Simulation summary

- PtHg in P4/mmm: BLYP lattice parameter along the a axis 3.105 Å, lattice constant c 4.042 Å; vs experiment: a = 2.971, c = 3.825 Å (diffraction)
- NaCl-type strontium oxide: rVV10 polycrystalline shear modulus G 58.1 GPa, tensile modulus (isotropic) 143 GPa, polycrystalline Poisson's ratio ν 0.234, elastic stiffness c11 177 GPa, elastic stiffness c12 46.2 GPa, elastic stiffness c13 46.2 GPa; vs experiment: shear modulus = 58.7 GPa, Young's modulus = 146.9 GPa (240 K, Hill average of single-crystal elastic constants), Poisson's ratio = 0.235 (isotropic average of measured elastic constants), C11 = 160.1 GPa (cubic, single crystal, 300 K), C12 = 45 GPa (NaCl type, single crystal, 298 K, adiabatic)
- cobalt tantalate in P4_2/mnm: r²SCAN+U volume per atom 11.5 Å3/atom; vs experiment: volume = 11.43 Å³/atom (diffraction)
- monoclinic double perovskite strontium yttrium niobate: HSE06+D3 formation enthalpy -3.31 eV/atom
- thenardite-type silver sulfate: PET-MAD (a learned potential that was trained on r²SCAN), at its own relaxed structure and not DFT's formation enthalpy -0.98 eV/atom; vs experiment: formation enthalpy = -170.5 kcal/mol, or -1.0562 eV/atom (II, 298 K)
- green phase BaHo2CuO5: r²SCAN+D3 volume per atom 13.3 Å3/atom; vs experiment: volume = 13.67 Å³/atom (diffraction)
- CoPt3 in Pm-3m: vdW-DF-cx magnetic moment 0.71 μB per atom; vs experiment: saturation moment per atom = 0.7 μB
- cubic cadmium telluride: vdW-DF3-opt2 Γ-point TO mode frequency 138 1/cm; vs experiment: zone-centre TO phonon = 143 cm⁻¹ (zincblende, single crystal, 300 K, far-infrared reflectivity)
- monazite-type strontium selenate: optB88-vdW formation enthalpy -1.85 eV/atom; vs experiment: formation enthalpy = -1143 kJ/mol (298 K)
- B2 TmZn: rev-vdW-DF2 formation enthalpy -0.38 eV/atom
- K4Si23 clathrate: vdW-DF3-opt2 lattice parameter along the a axis 10.293 Å; vs experiment: a = 10.275 Å (clathrate I)
- AuTeI in P2_1/c: GGA-PBE formation enthalpy -0.14 eV/atom
- Zn2GeO4 in R-3: r²SCAN+D4 volume per atom 13.2 Å3/atom; vs experiment: volume = 13.41 Å³/atom (diffraction)
- chalcopyrite silver gallium sulfide: AM05 lattice parameter along the a axis 5.666 Å, lattice constant c 10.535 Å; vs experiment: a = 5.74 Å (chalcopyrite, X-ray diffraction)
- rock-salt tantalum carbide: GGA-PBEsol lattice parameter along the a axis 4.440 Å; vs experiment: a = 4.45 Å
- M'-yttrium tantalate: GGA-PBE formation enthalpy -3.26 eV/atom; vs experiment: formation enthalpy = -2067 kJ/mol, or -3.571 eV/atom (M' monoclinic, powder, 298 K, oxide melt solution calorimetry with literature oxide enthalpies)
- alpha-MoSi2 in I4/mmm: revPBE+D3 elastic stiffness c33 575 GPa, elastic stiffness c44 227 GPa, elastic stiffness c66 227 GPa; vs experiment: C33 = 514 GPa (C11b, single crystal, 0 K values), C44 = 204.2 GPa, C66 = 200 GPa (C11b, single crystal, 0 K values)
- Pb3Bi(PO4)3 in Cc: PBE+D3 computed min. direct gap 3.80 eV
- Na2Zn3(SeO3)4 in C2/c: vdW-DF2 lattice parameter along the a axis 12.511 Å, lattice parameter b 6.814 Å, lattice constant c 15.192 Å, lattice parameter β 90.63 deg
- TlAgSe2 in P-31m: B3LYP magnetic moment 0.00 μB per atom
- BaNiF4 in Cmc21, on the r2SCAN+rVV10 structure: HSE06 (remark: on the structure from r²SCAN+rVV10, of the electrons alone, at long wavelengths) refractive index 1.56, birefringence 0.0386
- alpha-yttrium: r²SCAN volume per atom 33.7 Å3/atom; vs experiment: volume = 33.79 Å³/atom (diffraction)
- RbInS2 in C2/c: B3LYP lattice parameter along the a axis 11.420 Å, lattice parameter b 11.419 Å, lattice constant c 15.935 Å, lattice parameter β 100.36 deg; vs experiment: a = 11.065, b = 11.064, c = 15.58 Å (single crystal, 153 K, single-crystal X-ray diffraction, on the paper's own axes)
- lithium trihydrogen selenite in Pc: HSEsol computed min. direct gap 6.04 eV; vs experiment: optical gap = 4.9 eV (single crystal, 293 K, optical absorption edge)
- hübnerite (manganese tungstate): r²SCANh spin contribution to the Mn magnetic moment 4.16 μ_B; vs experiment: ordered moment = 4.6 μB (for Mn, at a low temperature, by neutron powder diffraction, on a polycrystal)
- indium antimonide-I: optB88-vdW lattice parameter along the a axis 6.612 Å; vs experiment: a = 6.479 Å (zincblende)
- palmierite-type strontium phosphate: r²SCANh polycrystalline shear modulus G 50.5 GPa, tensile modulus (isotropic) 129 GPa, polycrystalline Poisson's ratio ν 0.280, elastic stiffness c11 162 GPa, elastic stiffness c12 66.8 GPa, elastic stiffness c13 56.0 GPa
- CdO in Fm-3m: MACE-MPA-0 (a learned potential that was trained on PBE), at its own relaxed structure and not DFT's formation enthalpy -0.98 eV/atom; vs experiment: formation enthalpy = -258.4 kJ/mol (298 K, Kubaschewski thermochemical tables)
- trigonal Te in P3121, on the r2SCAN+rVV10 structure: TASK computed min. direct gap 0.55 eV; vs experiment: band gap = 0.33 eV (0 K)
- C14 ScMn2: GGA-PBEsol formation enthalpy -0.13 eV/atom
- orthorhombic CsPbBr3 in Pnma: HSE06+D3 (remark: of the electrons alone, at long wavelengths) refractive index 2.00, birefringence 0.0518
- BaMn2As2 in I4/mmm, on the r2SCAN structure: LC-ωPBE computed min. direct gap 5.42 eV